tetragonal Hg2GeSe4 (I-4, tetragonal), +1% biaxial strain in the (100) plane by r2SCAN meta-GGA → E_strain 0.573 meV/atom, average in-plane stress (tensile positive) 0.379 GPa
B2 aluminium antimonide by DFT-LDA → D(E) averaged from about 0.2 eV below to about 0.2 eV above EF 0.513 states/eV per atom
monoclinic Ag2Ta8O21 (C2/m, monoclinic) by DFT (PBEsol) → hole effective mass (harmonic mean over directions) 2.721 m₀
Fe3SeO6 (R3) by PET-OMat-S (machine-learned potential) → Hill shear modulus 52.02 GPa, Young's modulus (Voigt–Reuss–Hill average) 125.7 GPa, C11 155.8 GPa, C12 57.31 GPa, C13 26.77 GPa, C33 124.3 GPa
rhombohedral InFe3O6 (R3, rhombohedral) by DFT (PBE) (remark: doubtful) → me* 3.39 m₀
tetragonal ordered NaCl0.2Br0.8 (I4/mmm, tetragonal) by r2SCAN meta-GGA (remark: doubtful: it includes the strain energy of another functional's geometry) → formation energy from the elements -1.93 eV atom⁻¹
umangite (Cu3Se2) by PET-OMat-S (machine-learned potential) → formation energy from the elements -0.15 eV atom⁻¹ [experiment: formation enthalpy = -98.9 kJ/mol (powder, 298.15 K, calorimetry)]
hexagonal VNbC2 (P-6m2, hexagonal), at 5 GPa by DFT-LDA → D(E) averaged from about 0.2 eV below to about 0.2 eV above EF 0.912 states/eV per atom, average band velocity magnitude at EF 2.757 10⁵ m/s, maximum spin magnetic moment on a single atom 0.001 μB
rhombohedral AgCuBr2 (R-3m, rhombohedral), on the lattice of AgCuCl2 by DFT (PBEsol) → mean NN distance 2.564 Å, average nearest-neighbor distance at the 6-coordinate Br site 2.616 Å
cubic LiPd7 (Fm-3m, cubic) by GFN1-xTB (tight binding) → volume per atom 15.4 Å³ per atom
tetragonal CuCdS2 (P-4m2, tetragonal) by DFT (PBEsol) → D(E) averaged from about 0.2 eV below to about 0.2 eV above EF 0.791 states/eV per atom, average band velocity magnitude at EF 2.953 10⁵ m/s
Eu6AgIn (P-6m2) by PET-OMat-S (machine-learned potential) → lowest optical phonon frequency at Γ (imaginary shown as negative) -32.45 cm^-1